DFT results

At the r²SCAN+rVV10 level, Hg₂SbPO₄I₂ (No. 6) shows an electron band mass of 0.96 m_0.

According to HSE06 hybrid DFT, BaZn (Cmcm) has a density of states within about 0.4 eV of the Fermi energy of 0.757 states/eV per atom.

At the HSE06 hybrid DFT level, Au (Fm-3m) (+2% uniaxial strain along [110]) shows a calculated E_gap of 0.0 eV. Experiment gives unstrained Au (Fm-3m) a band gap of 0 eV (a metal, no gap).

At the mBEEF level, MnCuPt₈ (No. 83) (remark: not the ground state; doubtful: it includes the strain energy of another functional's geometry) shows a mixing energy relative to CuPt₄ and MnPt₄ in the I4/m structure of -6.176 meV atom⁻¹.

At the HSE06 hybrid DFT level, Ti₂Pt₂GeSn (No. 160) shows a calculated smallest valence-to-conduction band gap at the same k-point of 1.765 eV.

At the PET-OMAD-S+D3(BJ) (machine-learned potential) level, YGa₄N₅ (No. 87) shows a G_VRH of 107.5 GPa, a modulus of elasticity (Hill average) of 271.0 GPa, an elastic stiffness c11 of 386.6 GPa, an elastic stiffness c12 of 135.0 GPa, an elastic stiffness c13 of 106.2 GPa and an elastic stiffness c33 of 264.4 GPa.

According to HSE06 hybrid DFT, MgMo₄AlC₂ (No. 187) has a density of states within about 0.2 eV of the Fermi energy of 0.364 states/eV per atom.

At the SCAN+rVV10 level, NiAu₃ (No. 123) (remark: doubtful: it includes the strain energy of another functional's geometry) shows a formation energy per atom of 0.0 eV per atom.